GGA-PBE gives the (1 1 0) face of gray tin (Sn) (9.4 Å slab, dangling bonds saturated with H) an ionization potential of 4.59 eV.
r²SCAN gives Sn2Ge6TeSSe6 (Cm) an electron effective mass of 0.27 m_e.
r²SCAN gives the (111) surface of fluorite-type Al2Cu (Fm-3m) (6.6 Å film) a mean distance to the nearest neighbour of 2.441 Å, a distance between the film's outermost nuclei of 4.582 Å and a shortest distance between two atoms of 2.423 Å.
GGA-PBE predicts that substitutional zinc on the germanium site in LaCu2Ge2 (I4/mmm) (on 1 of 10 sublattice sites) has a substitution energy of 0.73 eV.
GGA-PBE predicts that In3GaP4 (P-4m2) (with +1.6% equibiaxial strain parallel to (001) in the ordered crystal's frame) has a lattice constant a of 4.194 Å and a lattice constant c of 11.53 Å.
Experiment gives Ge (Fd-3m) a surface energy of 1.06 J/m² ((111) face, specific surface energy of cleavage plane, near liquid nitrogen temperature). WC gives a simple cubic Ge(1 1 1) slab (film 7.7 angstroms in thickness) a surface energy of 0.80 J/m2.
PBE+D3(BJ) gives an isolated sheet of InGaSe2 (R3m) (1L) a cleavage energy of 0.30 J/m2.
LDA predicts that Hf3MoN4 (Pmn2_1) has a density of 13.03 g/cm³, a mean distance to the nearest neighbour of 2.209 Å, a lattice constant a of 5.693 Å, a lattice constant b of 5.969 Å, a lattice constant c of 5.157 Å and a mean distance from Hf to its 6 nearest neighbours of 2.238 Å.
LDA predicts that the (11-20) surface of CrZnTe2 (R-3m) (3.9 Å film) (remark: not the ground state) has a magnetic moment of 1.00 μB/atom.
GGA-PBE gives Co3Ag3Cu3InPd2 (P3m1) a computed band gap of 0.00 eV.
MEAM (force field) predicts that a Co5Pt(0 0 1) slab (P2/m) (film 6.1 angstroms in thickness) has a surface energy of 1.75 J/m2.
r²SCAN predicts that an isolated sheet of GeSb2Se4 (R3m) (1L) has a computed band gap of 0.28 eV.
GGA-PBEsol predicts that a neutral Mg vacancy (14-fold site) in Mg3Li2Au (P-3m1) (36-atom cell, from the pure elements) has a formation energy of 0.76 eV.
When CdS (P63mc) is measured, the shear modulus is 15 GPa (hexagonal, polycrystal, 293 K), the Young's modulus is 42 GPa, the C11 is 90.7 GPa, the C12 is 58.1 GPa (wurtzite, 300 K), the C13 is 46.38 GPa (hexagonal, single crystal) and the C33 is 93.8 GPa. PET-OMAD-S (machine-learned potential) predicts that greenockite (CdS) has a shear modulus (Hill average) of 16.61 GPa, a Young's modulus (Hill average) of 45.62 GPa, an elastic constant C11 of 83.31 GPa, an elastic constant C12 of 52.23 GPa, an elastic constant C13 of 44.03 GPa and an elastic constant C33 of 94.25 GPa.
r²SCAN predicts that Hf4CN3 (Pm-3m) has a density of states within about 0.4 eV of the Fermi level of 0.250 states/eV per atom, a shear modulus (Hill average) of 182.1 GPa, a Young's modulus (Hill average) of 447.5 GPa, an energy of mixing from HfN and HfC in the Fm-3m structure of -52.27 meV/atom, a Poisson's ratio (Hill average) of 0.229 and a longitudinal speed of sound in a polycrystal of 6.191 km/s.
revTPSS gives Ta5Nb2C7 (C2/m) a density of states within about 0.4 eV of the Fermi level of 0.325 states/eV per atom.
GGA-PBE predicts that the neutral oxygen interstitial in fcc In (27-atom supercell, elemental reference states) has a formation energy of -1.80 eV.
GGA-PBE predicts that the (100) surface of Sr2CoReO6 (I4/m) (5.6 Å film) (remark: not the ground state) has a mean distance to the nearest neighbour of 1.922 Å, a distance between the film's outermost nuclei of 5.449 Å and a shortest distance between two atoms of 1.760 Å.
PBE+D3 predicts that I substituting for Se (site 2 of 2) in Al4TeSe2S (P3m1) (1 in 8) (remark: doubtful: it includes the strain energy of another functional's geometry) has a substitution energy of 1.06 eV.
GGA-PBE gives a TiTa3NbC5(0 1 0) slab (Imm2) (film 4.4 angstroms in thickness) a surface energy of 1.71 J/m2.
GGA-PBE predicts that TaNbC (P3m1) has a lattice constant a of 3.130 Å and a lattice constant c of 4.975 Å.
GGA-PBE gives the (110) surface of Ta2VC3 (I4/mmm) (8.7 Å film) (remark: doubtful: the k-mesh, or the interpolation on it, may be too coarse) a density of states within about 0.2 eV of the Fermi level of 0.470 states/eV per atom.
GGA-PBEsol gives MgZn4O5 (I-4) a volume of 11.8 Å³/atom.
r²SCAN gives a zincblende SiGe(1 1 0) slab (F-43m) (9.9 Å slab, dangling bonds saturated with H) an electron affinity of 3.33 eV.